| compound | space group | measured | theory | remark | result |
|---|---|---|---|---|---|
| GaKTe2 | I-42d | - | r²SCAN+rVV10 | - | calculated least direct gap 1.78 eV |
| Bi3S6Sb | P21/m | - | HSE06 | - | calculated least direct gap 1.63 eV |
| Cd7Cl2S6 | P-4m2 | - | HSE06 | - | calculated least direct gap 2.38 eV |
| Cr2VBO6 | P21/c | - | HSE06 | - | calculated least direct gap 3.12 eV |
| K3Pt2Te4Tl | C2 | - | HSE06 | - | calculated least direct gap 1.85 eV; calculated band gap with spin-orbit coupling 1.32 eV |
| As2FeNaO7 | C2 | - | r²SCAN+U | - | calculated least direct gap 3.05 eV |
| LaYS3 | Ibca | LaYS3 (P21/m): band gap = 2.0 eV (at an unstated temperature) | HSE06 | - | calculated least direct gap 3.20 eV; calculated band gap with spin-orbit coupling 3.17 eV; density 3.86 g/cm³; energy above competing phases 41 meV/atom |
| zinc orthotitanate | R-3 | Zn2TiO4 (cubic inverse spinel, Fd-3m): optical gap = 3.44 eV (direct Tauc plot, phase assigned within multiphase powder, diffuse reflectance Tauc plot) | HSE06 | - | calculated least direct gap 5.13 eV |
| Cu2Te4W | I-42m | - | HSE06 | - | calculated least direct gap 1.29 eV; calculated band gap with spin-orbit coupling 0.93 eV |
| O19Sb6Sr4 | I23 | - | HSE06 | - | calculated least direct gap 3.43 eV |
| CdGe2Li4Se4Te3 | C2 | - | HSE06 | - | calculated least direct gap 2.43 eV; calculated band gap with spin-orbit coupling 2.21 eV |
| niobium oxyphosphate | P212121 | - | HSE06 | - | calculated least direct gap 4.10 eV; calculated band gap with spin-orbit coupling 4.07 eV |
| BMoO3 | R-3c | - | r²SCAN+U | - | calculated least direct gap 3.82 eV |
| RaSn2Se5 | Pbam | - | HSE06 | - | calculated least direct gap 0.86 eV; calculated band gap with spin-orbit coupling 0.59 eV |
| BeTe4Zn3 | I-42m | - | r²SCAN+rVV10 | - | calculated least direct gap 2.35 eV |
| Cu3SeTe3V | R3m | - | HSE06 | - | calculated least direct gap 1.47 eV; calculated band gap with spin-orbit coupling 1.04 eV |
| h-BN | P63/mmc | density = 2.2 g/cm³ (hexagonal); BN (hexagonal (layered), P63/mmc): smallest direct gap = 6.42 eV (film, 300 K, photocurrent excitation spectroscopy) | HSE06+D3 | - | calculated least direct gap 6.07 eV; density 2.33 g/cm³ |
| Cu2MgSe3SiTe | Cm | - | HSE06 | - | calculated least direct gap 1.79 eV; calculated band gap with spin-orbit coupling 1.70 eV |
| HfMgN2 | I41/amd | - | HSE06 | - | calculated least direct gap 1.78 eV; calculated band gap with spin-orbit coupling 1.72 eV |
| Mn5O12Pb2 | C2/m | - | r²SCAN+U+rVV10 | - | calculated least direct gap 1.93 eV |
| Ac2MgS6Ti | P21/c | - | HSE06 | - | calculated least direct gap 1.96 eV |
| Sr2MgCl6 | P-3 | - | HSE06 | - | calculated least direct gap 6.51 eV |
| HfNO | P-3m1 | - | r²SCAN | - | calculated least direct gap 2.47 eV |
| Ca4O12Sn3Ti | P-1 | - | HSE06 | - | calculated least direct gap 4.98 eV |
| In14MgO24Tc | P-1 | - | HSEsol | - | calculated least direct gap 2.20 eV; density 7.03 g/cm³; energy above competing phases 13 meV/atom |
| Co2O3 | R-3c | - | HSE06 | - | calculated least direct gap 3.74 eV |
| GeSi3C4 | P63mc | - | r²SCAN+rVV10 | - | calculated least direct gap 2.67 eV |
| Br2CaO2Pb2 | C2/m | - | r²SCAN | - | calculated least direct gap 2.99 eV |
| H4O21Se4Sm4 | P1 | - | HSE06 | 4f levels left out | calculated least direct gap 4.54 eV; calculated band gap with spin-orbit coupling 4.46 eV |
| Mo4Sb2O17 | P-1 | - | HSE06 | - | calculated least direct gap 2.55 eV |
| La4Pb6S22Sr2V5 | P-1 | - | HSE06 | - | calculated least direct gap 1.34 eV |
| PbAs4O12 | R-3 | - | HSE06 | - | calculated least direct gap 3.68 eV; calculated band gap with spin-orbit coupling 3.60 eV |